Calculated properties

1. trigonal SiGe7 (P3m1, no. 156): PBE mean atomic volume 23.4 Å³/atom
2. hexagonal Na6SbBi (P-6m2, no. 187): HSEsol calculated minimum direct band gap 0.546 eV
3. sphalerite zinc telluride: PBE mean atomic volume 29.9 Å³/atom [lab value: volume = 28.22 Å³/atom (diffraction)]
4. NiZrNb2O8 (P2): PBE+U lattice parameter along the a axis 4.836 Å, length of lattice vector b 5.791 Å, lattice parameter c 5.136 Å, conventional unit cell angle β 90.90 degrees
5. tetragonal KMnSb (P4/nmm, no. 129): PBEsol transverse acoustic velocity v_T in polycrystalline form 1.952 km/s, Debye temperature Θ_D from the average sound velocity 214.1 K
6. NbVWO8 (Cm): HSE06 calculated minimum direct band gap 3.075 eV
7. orthorhombic GaAlSb2 (Pmc2_1, no. 26), under +5.4% shear between [100] and [010]: PBE (remark: without LO-TO splitting) top zone-centre optical mode 309 cm^-1
8. zinc-blende CdTe (F-43m), -3% biaxial strain in the (001) plane, other dimensions held: Stillinger-Weber (force field) E_strain 19.18 meV/atom, mean in-plane stress (negative in compression) -3.185 GPa
9. HfTiSe4, 2D sheet, uniaxial strain of +2% parallel to the shortest primitive vector: PET-OMAD-S (machine-learned potential) E_strain 2.721 meV/atom, uniaxial stress (tension positive) 1.148 N/m
10. 4H-silicon (P6_3/mmc, no. 194): PET-MAD-S 1.6 (machine-learned potential) min. optical phonon freq. at Γ (imag. as negative) 93.92 cm^-1
11. tetragonal NaLaHf2O6 (I-42m, no. 121): PBEsol average electron effective mass 1.26 m0
12. orthorhombic AuTe2Cl (Cmcm, no. 63): PBE (remark: doubtful) density of states within about 0.2 eV of the Fermi energy 0.103 states/eV per atom